Calculated properties

With r²SCAN, we obtain for CuGaAl [P4/nmm] a ΔEf of -0.16 eV atom⁻¹.

With MACE-MPA-0 (machine-learned potential), we obtain for CrAl2 [I41/amd] a ΔEf of -0.05 eV atom⁻¹.

Calculations on Ti4Hf3C3N4 [I4mm] with PET-MAD-S 1.6 (machine-learned potential) yield a ΔEf of -1.58 eV atom⁻¹.

Calculations on NbTe4 [P4/mcc] with AM05 yield a ΔEf of -0.31 eV atom⁻¹.

Calculations on Co5Pt3Ni6 [P3m1] with GGA-PBEsol yield a ΔEf of 0.06 eV atom⁻¹.

With GGA-PBEsol, we obtain for Al6AsP5 [R3] a ΔEf of -0.55 eV atom⁻¹.

With HSE, we obtain for SrCaAu2Zn2 [P-3m1] (remark: doubtful: it includes the strain energy of another functional's geometry) a ΔEf of -0.56 eV atom⁻¹.

Calculations on a sheet of TaMoSe4 [Pmma] (1 layer) with HSE06+D3(BJ) (remark: doubtful: it includes the strain energy of another functional's geometry) yield a ΔEf of -0.64 eV atom⁻¹.

With MS1, we obtain for HoCrO4 [I4_1/amd] (remark: doubtful: it includes the strain energy of another functional's geometry) a ΔEf of -2.51 eV atom⁻¹.

Calculations on Mg2Zn5O7 [R-3m] with GGA-PBEsol yield a ΔEf of -1.79 eV atom⁻¹.

With HSE, we obtain for Ag2In2Te3Se [Pc] a ΔEf of -0.44 eV atom⁻¹.

Calculations on CsRb2Na15As6 [P31m] with GGA-PBEsol yield a ΔEf of -0.36 eV atom⁻¹.

With rev-vdW-DF2, we obtain for WMoS3Te [Cm] a ΔEf of -0.76 eV atom⁻¹.

Calculations on ZrTiSe6 [P-1] with MS1 (remark: doubtful: it includes the strain energy of another functional's geometry) yield a ΔEf of -0.98 eV atom⁻¹.

Calculations on teepleite (Na2H4BO4Cl) with GGA-PBEsol yield a ΔEf of -1.66 eV atom⁻¹.

Calculations on BaCu2GaS4 [I-42m] with PET-OMAD-S (machine-learned potential) yield a ΔEf of -0.85 eV atom⁻¹.

Calculations on CuInSn [P4/nmm] with N12 yield a ΔEf of -0.01 eV atom⁻¹.

Calculations on SrCaMg2Ag4 [Pmm2] with r²SCAN yield a ΔEf of -0.22 eV atom⁻¹.

Calculations on CaB2C2 [I4/mcm] with r²SCAN yield a ΔEf of -0.48 eV atom⁻¹.

With GGA-PBEsol, we obtain for YScO2 [R-3m] a ΔEf of -3.00 eV atom⁻¹.

Calculations on AmCl3 [P63/m] with r²SCAN (remark: doubtful: it includes the strain energy of another functional's geometry) yield a ΔEf of -2.30 eV atom⁻¹. Experiment gives it a formation enthalpy of -978 kJ/mol (solution calorimetry).

With HSE, we obtain for Mg2InSbO6 [R3] a ΔEf of -2.07 eV atom⁻¹.

Calculations on RhPtAg [P4/nmm] with GGA-PBEsol yield a ΔEf of 0.00 eV atom⁻¹.

With LDA, we obtain for B4NP2As [Cm] (remark: doubtful: it includes the strain energy of another functional's geometry) a ΔEf of -0.26 eV atom⁻¹.